| compound | space group | system | method | remark | result | experimental value |
|---|---|---|---|---|---|---|
| Au3RbSe2 | P-3m1 | +1.2% biaxial strain in the (0001) plane | HSE06@PBE | - | theoretical min. direct gap 2.377 eV | - |
| body-centered cubic elemental tin | - | - | GFN1-xTB (tight binding) | - | average volume per atom 19.6 Å³/atom | Sn (I41/amd): volume 27.05 Å³/atom (diffraction) |
| zinc-blende HfC | F-43m | - | PET-OMAD-S (machine-learned potential) | - | Hill shear modulus 42.56 GPa; Hill Young's modulus EH 117.2 GPa; second-order elastic constant C11 196.1 GPa; second-order elastic constant C12 139.3 GPa; second-order elastic constant C44 55.84 GPa | HfC (Fm-3m): shear modulus 186 GPa (average shear modulus), Young's modulus 461 GPa (room-temperature experiment of Brown et al. 1966) |
| GaBNP | P3m1 | - | GW (G0W0 from PBE) | - | theoretical E_gap 1.41 eV | - |
| HfZr3S8 | P4/mmm | - | MACE-MPA-0 (machine-learned potential) | - | average volume per atom 20.4 Å³/atom | - |
| HfSi2V | R-3m | - | GGA-PBEsol | - | DOS within ~0.2 eV of EF 0.820 states/eV per atom; average Fermi velocity 2.715 10⁵ m/s | - |
| GeSb2Se4 | - | sheet | DFT-LDA | doubtful | IP 4.89 eV | - |
| Mn3Ni3AsP2 | P-6 | - | GGA-PBEsol | not the ground state | net magnetic moment μ 0.80 Bohr magnetons per atom | - |
| tungsten monophosphide | Fm-3m | - | GGA-PBEsol | - | average volume per atom 14.9 Å³/atom | WP (Pnma): volume 14.39 Å³/atom (diffraction) |
| body-centered cubic strontium | - | - | r²SCAN | - | DOS within ~0.2 eV of EF 1.556 states/eV per atom; average Fermi velocity 2.860 10⁵ m/s; Hill shear modulus 3.18 GPa; Hill Young's modulus EH 8.63 GPa; energy relative to fcc 11.89 meV atom⁻¹; Poisson's ratio (Voigt–Reuss–Hill average) 0.358 | Sr (fcc, Fm-3m): Young's modulus 16 GPa, Poisson's ratio 0.28 (polycrystal, derived from measured elastic moduli); Sr (α (A1), Fm-3m): shear modulus 6.03 GPa (298 K) |
| chromatite (calcium chromate(VI)) | - | -0.75% biaxial strain in the (001) plane | revPBE | doubtful | hole conductivity effective mass (directional harmonic mean) 5.091 m0 | - |
| ordered Cd0.5Zn0.5Te | P3m1 | - | PET-OMat-S+D3(BJ) (machine-learned potential) | - | lowest zone-center optical phonon frequency (negative if imaginary) 28.74 cm-1 | - |
| ordered Sn0.75Ge0.25O | Cm | at 8 GPa | rev-vdW-DF2 | - | electron band mass 0.25 m0 | - |
| AlCuPt | P3m1 | at 9 GPa | EAM (force field) | doubtful: it relaxed to a cell whose proportions differ from the given one's by over 8%; without LO-TO splitting | highest optical phonon frequency at Γ 307 cm-1 | - |
| PrOCl | P4/nmm | -3% biaxial strain in the (001) plane | GGA-PBE | - | net magnetic moment μ 0.67 Bohr magnetons per atom | - |
| Hf3Mo2N5 | R-3m | - | GGA-PBEsol | - | DOS within ~0.2 eV of EF 0.431 states/eV per atom | - |
| ordered PbSe0.5Te0.5 | P4mm | -1% uniaxial strain along [001] | r²SCAN | - | average lateral strain 0.089 % | - |
| Cs3HI2 | P4/mmm | - | DFT-LDA | - | average volume per atom 50.0 Å³/atom | - |
| SiSn | Cm | -1% biaxial strain in the (001) plane | MACE-MPA-0+D3(BJ) (machine-learned potential) | - | strain energy 1.453 meV atom⁻¹; mean in-plane stress (negative in compression) -0.888 GPa | - |
| Cd3In | Pm-3m | - | GGA-PBE | - | second-order elastic constant C44 1.89 GPa; Poisson's ratio (Voigt–Reuss–Hill average) 0.444 | - |
| PbSe3Sn2 | P-3m1 | -1.5% uniaxial strain along [0001] | GGA-PBE | - | theoretical E_gap 0.00 eV | - |
| CPb2SeTe5 | P3m1 | at 2 GPa | rev-vdW-DF2 | doubtful: the result may have an error that comes from the set-up or the analysis | mean first-shell distance ⟨R⟩ for the Pb site 3.131 Å | - |
| Zn3SSeTe | P3m1 | - | GGA-PBE | - | D_calc 4.946 g/cc; avg. NN distance rNN 2.456 Å; a-axis lattice constant 4.099 Å; lattice parameter c 10.03 Å; average Zn-site bond length (4 nearest neighbors) 2.513 Å | - |
| CoW | P-6m2 | on the lattice of WRu | DFT-LDA | - | DOS within ~0.2 eV of EF 1.116 states/eV per atom; average Fermi velocity 3.359 10⁵ m/s; spin polarization P close to the Fermi level -8.66 %; maximum atom-resolved spin moment 0.569 μB | - |
| Bi2Ni3Sn2 | C2/m | -1% biaxial strain in the (010) plane | r²SCAN | doubtful: the k-mesh, or the interpolation on it, may be too coarse | DOS within ~0.2 eV of EF 0.414 states/eV per atom | - |
| VMoGeSi3 | Amm2 | at 3 GPa | r²SCAN | - | distance from Mo to its farthest first-shell neighbor 2.690 Å; volume change -1.519 % | - |
| ordered Zr0.5Hf0.5Cu | Pmma | - | MACE-MPA-0 (machine-learned potential) | - | average volume per atom 17.5 Å³/atom | - |
| yttrium orthoniobate | P21 | -3% biaxial strain in the (001) plane | PET-OMat-S (machine-learned potential) | - | average volume per atom 12.0 Å³/atom | unstrained YNbO4 (C2/c): volume 12.36 Å³/atom (diffraction) |
| Cu3Au-type Ag3In | - | - | DFT-LDA | - | Poisson's ratio (Voigt–Reuss–Hill average) 0.386; polycrystalline longitudinal sound velocity 3.878 km/s; transverse sound velocity vt of the polycrystalline aggregate 1.671 km/s; Debye temperature (elastic) 218.1 K | - |
| BST 50/50 | P4/mmm | -0.75% biaxial strain in the (001) plane | DFT-LDA | doubtful | hole conductivity effective mass (directional harmonic mean) 1.091 m0 | - |
| Bi2GaO6Sc | R-3 | - | GGA-PBEsol | doubtful | electron band mass 0.53 m0 | - |
| PbSeSnTe | P4/mmm | +1% uniaxial strain along [110] | DFT-LDA | - | average volume per atom 29.5 Å³/atom | - |